cubic PbF₂ by HSEsol (remark: without LO-TO splitting) -> top optical phonon 251 cm-1; vs expt.: highest zone-centre phonon = 257 cm⁻¹ (300 K, Raman scattering)
Ca₄Al₆WO₁₆ [I4̄3m, #217] by r²SCAN+D3 (remark: D3 may have made this false) -> isotropic shear modulus 36.4 GPa, isotropic Young's modulus 96.1 GPa, isotropic Poisson's ratio 0.321, elastic constant C11 115 GPa, elastic constant C12 77.2 GPa, elastic constant C13 77.2 GPa
tetragonal BiOBr [P4/nmm] by PBE0 (remark: the highest of several in any direction) -> LO phonon at Γ 540 cm⁻¹
monoclinic Sm₂O₃ by PBE -> energy of formation -3.38 eV/atom; vs expt.: formation enthalpy = -1815.4 kJ/mol (B-type monoclinic)